DFT (r2SCAN) run on (0001) hcp Ru surface, 6.4-Å-thick slab finished: work function = 5.0 eV; vs lab value: work function = 5.51 eV ((0001) face)
DFT-LDA run on HfW (Pm-3m), (110) surface, 9.3 Å film finished: work function = 4.6 eV
DFT (PBE) run on (100) TiNbO4 surface (I-4m2), 5.9-Å-thick slab finished: work function = 3.7 eV
DFT (PBEsol) run on (11-20) FeCoSi4 surface (R-3m), 3.8-Å-thick slab (remark: doubtful) finished: work function = 4.8 eV
DFT-LDA run on (100) TaNb3N4 surface (Imm2), 4.4-Å-thick slab finished: work function = 4.2 eV
r2SCAN+D3(BJ) run on NbW3S8 (Cm), two-dimensional crystal, 1-layer slab finished: work function = 5.9 eV
DFT (PBE) run on (100) Fe2CoNi surface (I4/mmm), 7.3-Å-thick slab finished: work function = 4.6 eV
DFT (PBEsol) run on (010) PdNiSi2 surface (Pmc2_1), 17.5-Å-thick slab finished: work function = 4.4 eV
DFT (PBE) run on SnBiSbTe4, neutral point defect Sn_Bi in a sheet, periodic cell with 28 atoms (remark: doubtful) finished: work function = 5.0 eV
DFT (PBEsol) run on (100) rutile CrO2 surface, 8.8-Å-thick slab finished: work function = 6.0 eV
DFT (PBE) run on (001) HfSn surface (P2_13), 5.6-Å-thick slab finished: work function = 4.0 eV
DFT (r2SCAN) run on (001) rock-salt HfN surface (Fm-3m), 11.3-Å-thick slab finished: work function = 2.2 eV; vs lab value: HfN (Fm-3m): work function = 3.7 eV
DFT (r2SCAN) run on NbC, thin film exposing the (001) face, with a thickness of about 11 Å finished: work function = 3.6 eV
RPBE run on CoFe (Cmmm), (010) surface, 12.0 Å film finished: work function = 4.5 eV
r2SCAN+SOC run on (010) IrGe surface (Pnma), 7.1-Å-thick slab finished: work function = 4.7 eV
DFT (PBEsol) run on (100) WMo3N2 surface (Imm2), 8.4-Å-thick slab finished: work function = 4.1 eV